First-principles data

Ni3Ti-type ZrPd3 was studied in DFT-r2SCAN, where its pressure derivative of the highest mode frequency equals 2.9 cm-1/GPa, its γ_i of the highest-frequency mode equals 2.53, its smallest Gruneisen parameter of phonon modes at 50 cm-1 and above equals 1.6 and its bulk modulus B equals 186 GPa. As measured, SrIr2 (Fd-3m) has a bulk modulus of 148.7 GPa (cubic Laves phase C15 (MgCu2 type)). Within DFT-r2SCAN, SrIr2 in Fd-3m is found to have a pressure derivative of the highest mode frequency of 3.6 cm-1/GPa, a γ_i of the highest-frequency mode of 3.06, a smallest Gruneisen parameter of phonon modes at 50 cm-1 and above of -0.2 and a bulk modulus B of 160 GPa. Within DFT-r2SCAN, Mo6Ni6C in Fd-3m is found to have a pressure derivative of the highest mode frequency of 3.4 cm-1/GPa, a γ_i of the highest-frequency mode of 1.66, a smallest Gruneisen parameter of phonon modes at 50 cm-1 and above of 1.6 and a bulk modulus B of 281 GPa. Measurements on As2Se3 (amorphous) find a bulk modulus of 14.37 GPa (298 K, adiabatic). As2Se3 in C2/m was studied in r²SCAN+rVV10, where its pressure derivative of the highest mode frequency equals 0.2 cm-1/GPa, its γ_i of the highest-frequency mode equals 0.02, its smallest Gruneisen parameter of phonon modes at 50 cm-1 and above equals -0.4 and its bulk modulus B equals 24 GPa. ilmenite-type ZnSnO3 in R-3 was studied in DFT-r2SCAN, where its pressure derivative of the highest mode frequency equals 4.9 cm-1/GPa, its γ_i of the highest-frequency mode equals 1.28, its smallest Gruneisen parameter of phonon modes at 50 cm-1 and above equals 0.44 and its bulk modulus B equals 166 GPa. ZnAlON in Pmc2_1 was studied in DFT-r2SCAN, where its pressure derivative of the highest mode frequency equals 6.8 cm-1/GPa, its γ_i of the highest-frequency mode equals 1.52, its smallest Gruneisen parameter of phonon modes at 50 cm-1 and above equals -0.68 and its bulk modulus B equals 172 GPa. Within r²SCAN+U, Ca3Fe2O6 in I4/mmm is found to have a pressure derivative of the highest mode frequency of 4.7 cm-1/GPa, a γ_i of the highest-frequency mode of 0.90, a smallest Gruneisen parameter of phonon modes at 50 cm-1 and above of 0.63 and a bulk modulus B of 133 GPa. Within DFT-r2SCAN, pyrochlore Tm2Ti2O7 is found to have a pressure derivative of the highest mode frequency of 4.6 cm-1/GPa, a γ_i of the highest-frequency mode of 1.22, a smallest Gruneisen parameter of phonon modes at 50 cm-1 and above of 0.0 and a bulk modulus B of 212 GPa.